Calculated properties

When CrB-type calcium monosilicide (at 4 GPa) is calculated with r2SCAN (remark: doubtful), the Fermi velocity averaged over the Fermi surface is 3.570 10⁵ m/s.

When Ru2GeSi [P4/mmm] is calculated with PBEsol, the unit-cell parameter a is 2.950 angstrom, the c is 5.933 angstrom, the ρ_calc is 9.738 g/cm³ and the average nearest-neighbor distance is 2.545 angstrom.

We ran LDA on zinc-blende beryllium telluride and found that its incompressibility is 65 GPa. Measurements on it find a bulk modulus of 66.8 GPa (zinc blende (B3), powder, 300 K).

We ran PBEsol on ZrWAl6 [P4/mmm] and found that its density of electronic states g(E) within roughly 0.2 eV on either side of the Fermi level is 0.373 states/eV per atom, its Hill shear modulus is 92.41 GPa, its Young's modulus (Voigt–Reuss–Hill average) is 223.6 GPa, its C11 is 211.7 GPa, its C12 is 124.0 GPa and its C13 is 55.30 GPa.

When Mo3Al [Pm-3m] is calculated with vdW-DF2, the atomic volume is 16.6 A^3/atom.

When boron nitride [P-6m2] (at 6 GPa) is calculated with PBE0, the calculated E_g is 6.31 eV. In experiments on BN (P-6m2) at ambient pressure, the optical gap is 6.04 eV (deep-UV cryogenic micro-photoluminescence of the exciton).

We ran HSE06@PBE on NaInSe2 [R-3m] (+1.2% biaxial strain in the (0001) plane) and found that its calculated E_g is 1.84 eV.

We ran PBE on Cs2AgSbCl6 double perovskite [Fm-3m] and found that its calculated E_g is 1.33 eV.